K3GdSi2O7 (P63/mcm): calculated and measured properties

Volume. Calculations give 15.85 Å³/atom with r2SCAN. In the lab it is 15.82 Å³/atom (diffraction).